compound & symmetry & system & experimental value & functional & volume per atom [Å^3/atom] \\
\hline
rhombohedral aluminium carbide & R$\bar{3}$m, no. 166 & [11$\bar{2}$0] axis strained uniaxially by +2% & unstrained Al4C3 (R-3m): volume 11.42 Å³/atom (diffraction) & PET-MAD-S 1.6 (machine-learned potential) & 11.7 \\
CaN2Cl2 & C2/m & - & - & rVV10 & 25.3 \\
chalcopyrite ZGP & I$\bar{4}$2d, no. 122 & -0.5% (001) biaxial strain & unstrained ZnGeP2 (I-42d): volume 20.05 Å³/atom (diffraction) & PET-OMat-S+D3(BJ) (machine-learned potential) & 19.6 \\
Sn$_{2}$YCd & P4/mmm, no. 123 & - & - & HSE06 & 24.7 \\
Bi$_{8}$Te$_{9}$S$_{3}$ & Pm, no. 6 & - & - & PET-OMAD-S+D3(BJ) (machine-learned potential) & 29.5 \\
NiCu4Sn & F-43m & - & - & HSEsol & 12.9 \\
ScZn$_{2}$LiO$_{4}$ & I$\bar{4}$2m, no. 121 & - & - & GGA-PBEsol & 11.8 \\
rhombohedral BTO & R3m, no. 160 & at p = 8 GPa & BaTiO3 (R3m) at ambient pressure: volume 12.83 Å³/atom (diffraction) & PET-OMAD-S (machine-learned potential) & 12.0 \\
cubic dicalcium silicide & - & - & - & GGA-PBEsol & 29.7 \\
Mg$_{2}$LaGdSc$_{4}$Pt$_{4}$ & C2/m & - & - & MACE-MPA-0 (machine-learned potential) & 21.6 \\
Al2BNP2 & Cm & - & - & GGA-PBEsol & 13.8 \\
CuAuAgSbSe$_{4}$ & P222, no. 16 & - & - & PBEsol+D3(BJ) & 20.6 \\
GaBr$_{2}$I & C2/m, no. 12 & - & - & LDA & 34.0 \\
Cs2Au2Zn2Te3Se & Cm & - & - & PET-MAD-S 1.6 (machine-learned potential) & 33.5 \\
tin(IV) sulfide & R$\bar{3}$m, no. 166 & +1.6% (0001) biaxial strain & - & rev-vdW-DF2 & 23.6 \\
Ti2NbV2Fe & C2/m & - & - & HSE06 & 14.8 \\